Crystal  Space group  Case  measured  Theory  Result
Ti2C  P42/mnm  on the lattice of Zr2C  -  GGA-PBEsol  average DOS within approximately ±0.2 eV of the Fermi level 0.897 states/eV per atom; direction-averaged ωp 3.202 eV; in-plane Drude plasma frequency 2.963 eV; bare c-axis plasma frequency ωp,c 3.633 eV; ρ0λ averaged over transport directions 12.96 10⁻¹⁶ Ω m²; ρλ perpendicular to the c-axis 15.08 10⁻¹⁶ Ω m²
CsRbCaBrI3  Imm2  -  -  DD-RSH-CAM  computed direct band gap 6.469 eV
Zr6C5  C2/m  on the lattice of Ti6C5  -  HSE  average DOS within approximately ±0.4 eV of the Fermi level 0.172 states/eV per atom
magnesium tantalum nitride Mg₂TaN₃  C2/c  -  -  GGA-PBEsol  computed band-gap energy 1.57 eV
MgCa₄Te₂S₃  Imm2  -  -  HSE  formation energy from the elements -1.88 eV per atom
ordered Ga₀.₂₅Al₀.₇₅P₀.₅As₀.₅  R3m  -  -  LDA  formation energy from the elements -0.48 eV per atom
ordered Mg₀.₅Cd₀.₅S₀.₂₅Te₀.₇₅  Cm  -  -  GGA-PBEsol  computed direct band gap 1.189 eV
lithium zinc arsenide  P4/nmm  -  LiZnAs (F-43m): band gap = 1.51 eV (300 K, optical absorption edge)  N12  computed band-gap energy 0.86 eV